[r²SCAN] SnCaHf2O6 (Amm2): electron band mass = 0.84 m₀
[AM05] BaAl2PbO6 (P4/mmm, no. 123), under an applied pressure of 1.5 GPa: cell volume per atom = 11.2 Å³ per atom
[rigid-ion Morse (force field)] rhombohedral barium titanium oxide: relative energy vs. the Amm2 polymorph = 0.00 meV atom⁻¹
[GGA-PBEsol] BaSrW2O6 (Fm-3m, no. 225): cell volume per atom = 12.8 Å³ per atom
[PET-OMat-S (machine-learned potential)] LiPSe2 (P4/mmm, no. 123): formation energy per atom = -0.35 eV per atom
[MACE-MPA-0 (machine-learned potential)] NbSiO4 (I41md, no. 109) (remark: without LO-TO splitting): maximum zone-center phonon frequency (no LO-TO splitting) = 779 cm^-1
[r²SCAN] FeB-type LaSi (Pnma): a-axis lattice constant = 8.494 angstrom, lattice parameter b = 4.008 angstrom, c-axis length = 6.071 angstrom, volumetric mass density = 5.366 g/cm^3, average nearest-neighbor distance = 2.834 angstrom; vs lab value: a = 8.392, b = 3.999, c = 6.062 Å (X-ray diffraction, on the paper's own axes), density = 5.386 g/cm³ (orthorhombic, X-ray density)
[GGA-PBE] YSc6InN8 (Pmm2), +0.75% biaxial strain in the (001) plane: a-axis lattice constant = 3.273 angstrom, lattice parameter b = 4.642 angstrom, c-axis length = 12.93 angstrom, volumetric mass density = 4.948 g/cm^3, average nearest-neighbor distance = 2.264 angstrom, minimum first-shell distance around Sc = 2.225 angstrom
[optB86b-vdW] BiMoN3 (P4mm, no. 99): electronic density of states near the Fermi level (within about 0.2 eV) = 0.131 states/eV per atom
[GGA-PBEsol] ZnTeO4 (P2/c, no. 13): computed minimum direct energy gap = 0.701 eV
[GGA-PBE] GaAlPSb (R3m, no. 160) (remark: without LO-TO splitting): maximum zone-center phonon frequency (no LO-TO splitting) = 362 cm^-1
[GGA-PBE] Ga6AsN5 (P31m, no. 157), under biaxial strain of +0.8% in the (0001) plane: computed energy gap = 0.78 eV
[GGA-PBEsol] Ba2ZrTiO6 (P4/mmm, no. 123): computed energy gap = 1.84 eV; vs lab value: Ba2ZrTiO6 (alloy, Pm-3m): band gap = 3.3 eV (diffuse reflectance)
[DFT-LDA] Bi2Se2Te, sheet: E_vac − E_VBM = 6.07 eV
[PET-OMat-S (machine-learned potential)] Mg2SnGeO6 (R3, no. 146) (remark: without LO-TO splitting): maximum zone-center phonon frequency (no LO-TO splitting) = 630 cm^-1
[rev-vdW-DF2] Ti4WC5 (R-3m, no. 166), uniaxial strain ∥ [0001]: +1%: electronic density of states near the Fermi level (within about 0.2 eV) = 0.236 states/eV per atom
[GGA-PBEsol] CuPb2Sn2 (Ccc2, no. 37), lattice fixed to that of AuPb2Sn2: electronic density of states near the Fermi level (within about 0.2 eV) = 0.521 states/eV per atom
[MS2] cuprite dicopper oxide, under biaxial strain of -1.2% in the (001) plane: directionally averaged hole effective mass (harmonic mean) = 0.375 m₀, E_strained − E_unstrained = 0.033 meV atom⁻¹, mean in-plane stress (negative in compression) = 0.244 GPa; vs lab value: unstrained Cu2O (cuprite, Pn-3m): hole mass = 0.58 m_e
[GGA-PBE] KScSn2O6 (Amm2, no. 38), lattice fixed to that of KScTi2O6: directionally averaged hole effective mass (harmonic mean) = 1.531 m₀
[GGA-PBEsol] KNaGeF6 (F-43m, no. 216), under biaxial strain of -1.5% in the (001) plane, other dimensions fixed: softest optical mode frequency at q = 0 (negative if unstable) = -38.70 cm^-1
[r²SCAN] Li8TaO6 (R-3, no. 148): computed energy gap = 0.00 eV
[GGA-PBEsol] LiBiSeTe (Pmn21, no. 31), +3% [001] uniaxial strain, lateral dimensions fixed: computed minimum direct energy gap = 1.025 eV
[SevenNet-l3i5 (machine-learned potential)] vanadium(IV) telluride, sheet: mean in-plane stiffness (2D Young's modulus) = 26.90 N/m
[r²SCAN] HfTiIr2Si4 (Pm, no. 6), uniaxial strain ∥ [010]: -1%: electronic density of states near the Fermi level (within about 0.2 eV) = 0.491 states/eV per atom, E_strained − E_unstrained = 0.692 meV atom⁻¹, longitudinal stress in uniaxial tension (+) or compression (−) = -1.490 GPa